Computed values

With r2SCAN, we obtain for AlAuPd5 [P4/mmm] a volume per atom of 15.8 Å³ per atom.
With r2SCAN+rVV10, we obtain for C12H12NaO12Sm [C2221] a volume per atom of 10.2 Å³ per atom.
Calculations on Mg2BiN [R-3m] with r2SCAN yield a volume per atom of 17.6 Å³ per atom.
Calculations on WFe4Al3 [P4/mmm] with r2SCAN yield a volume per atom of 12.8 Å³ per atom.
Calculations on CsSnSbF6 [P3] with r2SCAN yield a volume per atom of 20.6 Å³ per atom.
Calculations on C6H20Br2N2O2 [P-1] with r2SCAN+rVV10 yield a volume per atom of 8.8 Å³ per atom. Experiment gives it a volume of 9.42 Å³/atom (293 K, diffraction).
With r2SCAN, we obtain for Cu2PdZr [Pmmn] a volume per atom of 14.9 Å³ per atom.
Calculations on CoCuTe4 [C2/m] with r2SCAN yield a volume per atom of 23.6 Å³ per atom.
Calculations on IrCuZn2 [Cmmm] with r2SCAN yield a volume per atom of 13.1 Å³ per atom.
Calculations on Sr2PdSn6 [Amm2] with r2SCAN yield a volume per atom of 28.9 Å³ per atom.
With r2SCAN+rVV10, we obtain for CrScTe4 [Imma] a volume per atom of 28.4 Å³ per atom.
Calculations on AlPd3Mg3 [R-3m] with r2SCAN yield a volume per atom of 17.1 Å³ per atom.
With r2SCAN, we obtain for RbGaH3 [Imm2] a volume per atom of 19.8 Å³ per atom.
With r2SCAN, we obtain for Pu2AgLiS4 [P2/m] a volume per atom of 21.8 Å³ per atom.
With r2SCAN, we obtain for Zn3MgCsP3 [Pmm2] a volume per atom of 22.3 Å³ per atom.
Calculations on CuTi5Sb3 [P63/mcm] with r2SCAN yield a volume per atom of 17.5 Å³ per atom.
Calculations on Mg5Pd3Zn [P63/mcm] with r2SCAN yield a volume per atom of 16.8 Å³ per atom.
Calculations on GaIrZr2 [P21/m] with r2SCAN yield a volume per atom of 19.1 Å³ per atom.
With r2SCAN+rVV10, we obtain for NpRbI4 [P-1] a volume per atom of 47.8 Å³ per atom.
Calculations on Ag2SrGeF8 [P2/m] with r2SCAN yield a volume per atom of 14.6 Å³ per atom.
With r2SCAN, we obtain for InMnLa2S5 [Cmc21] a volume per atom of 22.9 Å³ per atom.
Calculations on AgMnInCl6 [P42nm] with r2SCAN+U yield a volume per atom of 24.4 Å³ per atom.
Calculations on Ag3CaTe3 [R-3] with r2SCAN+rVV10 yield a volume per atom of 27.4 Å³ per atom.
With r2SCAN, we obtain for TiMg14Ca [Pm] a volume per atom of 23.3 Å³ per atom.
Calculations on ZnZr5 [Cmmm] with r2SCAN yield a volume per atom of 21.5 Å³ per atom.
With r2SCAN, we obtain for AlSc6Si2 [Immm] a volume per atom of 20.8 Å³ per atom.
With r2SCAN, we obtain for Ga3AgLa2 [Fmmm] a volume per atom of 24.2 Å³ per atom.
Calculations on YCa [P3m1] with r2SCAN yield a volume per atom of 37.8 Å³ per atom.
Calculations on Y2BiWO8 [Cmmm] with r2SCAN yield a volume per atom of 14.0 Å³ per atom.
Calculations on Sn12Pt11Sr6 [Ibam] with r2SCAN yield a volume per atom of 23.5 Å³ per atom.
Calculations on TaRbI6 [F-43m] with r2SCAN+rVV10 yield a volume per atom of 45.1 Å³ per atom.
Calculations on RuZr6Si2 [P-62m] with r2SCAN yield a volume per atom of 19.7 Å³ per atom.